{"compound": "chalcopyrite MgSiP2", "space_group": "I-42d, no. 122", "method": "PBEsol+D3(BJ)", "cell volume per atom [A^3/atom]": 20.2, "experiment": "volume = 20.65 Å³/atom (diffraction)"}
{"compound": "Mg2Cd2Se3Te", "space_group": "Cm", "method": "PBEsol", "cell volume per atom [A^3/atom]": 22.7}
{"compound": "Co2TiTa3", "space_group": "Fmm2, no. 42", "method": "r2SCAN", "cell volume per atom [A^3/atom]": 15.1}
{"compound": "AgNiSr2Si6", "space_group": "Amm2, no. 38", "method": "r2SCAN", "cell volume per atom [A^3/atom]": 18.4}
{"compound": "MnZnGe", "space_group": "P4/nmm", "method": "r2SCAN", "remark": "not the ground state", "cell volume per atom [A^3/atom]": 15.7}
{"compound": "Zr2CuAs4", "space_group": "P-4m2", "system": "+0.75% biaxial strain in the (001) plane", "method": "MACE-MPA-0 (machine-learned potential)", "cell volume per atom [A^3/atom]": 18.5}
{"compound": "LiNa2", "space_group": "Cmcm, no. 63", "method": "LDA", "cell volume per atom [A^3/atom]": 28.7}
{"compound": "3R delafossite CuYO2", "system": "ε_biax = +2% in the (11-20) plane", "method": "r²SCAN+SOC", "cell volume per atom [A^3/atom]": 15.7}
{"compound": "AlScYMg", "space_group": "F-43m, no. 216", "method": "OFR2", "cell volume per atom [A^3/atom]": 22.3}
{"compound": "CaIr2SiGe", "space_group": "I4mm", "method": "N12", "cell volume per atom [A^3/atom]": 16.8}
{"compound": "Ag2MgGeSe4", "space_group": "I-4, no. 82", "system": "+1.6% strain applied along the [100] axis", "method": "LDA", "cell volume per atom [A^3/atom]": 24.5}
{"compound": "BiZnTi", "space_group": "I4/mmm, no. 139", "method": "PET-OMat-S (machine-learned potential)", "cell volume per atom [A^3/atom]": 21.1}